First-principles data

We ran r²SCAN on InPb (I41md) and found that its second-largest principal plasma energy ħω_p as a fraction of the largest is 1, its total solar absorptance of a smooth, flat surface is 19 %, its visible light transmittance of a film 10 nm thick is 10 %, its −ε′/ε″ (633 nm) is 1.01, its power reflection coefficient at 633 nm is 81 % and its polarization contrast in reflectance at 633 nm is 1 points.

We ran HSE06 on ZnAlNOF6 (Pnma) and found that its theoretical energy gap is 4.31 eV.

When NdTiTaO6 (P312) is calculated with r²SCANh (remark: 4f levels left out), the theoretical minimum direct band gap is 4.95 eV and the theoretical Eg^SOC is 4.89 eV.

We ran r²SCAN with the coupling to phonons on ScPtAl2 (Cmcm) and found that its r2SCAN Sommerfeld coefficient is 4.79 mJ/(mol K²).

We ran r²SCAN+rVV10 on the (130) surface plane of LaBiO2Te (Cmcm) and found that its surface energy is 0.85 J m-2.

When hexagonal zinc metatitanate is calculated with G₀W₀@r²SCAN, with spin-orbit coupling where it matters, averaged at 300 K, over all directions, the average effective mass of holes in one-shot GW is 1.60 m0.

We ran r²SCAN on K2Na4AlO3 (P-1) and found that its calculated density is 1.33 g/cc, its E_hull (compound itself excluded from the hull) is 138 meV atom⁻¹, its cohesive energy is 3.24 eV atom⁻¹ and its DOS(EF) is 0.22 per eV per atom.

We ran r²SCAN on the (100) surface plane of SrCaSn2O6 (Pmc21) and found that its surface energy is 1.34 J m-2.

We ran PBEsol on Fe3NiP10S2 (P-1) and found that its compression modulus is 158 GPa.

We ran r²SCAN on AlB2-type MgB2 (P6/mmm) and found that its volume is 9.6 Å3/atom. In the lab, it shows a volume of 9.68 Å³/atom (diffraction).

When BiRuTe (P21/c) (temperature: 600, bands: hse06, carriers: holes, doping: 19) is calculated with phonons at Γ and the response to a field (r²SCAN), the static dielectric constant εs (AMSET input) is 37.3 and the ħω_po is 25 meV.

We ran HSE06 on lutetium stannate (Lu2Sn2O7) (P41212) and found that its ΔHf is -2.49 eV atom⁻¹.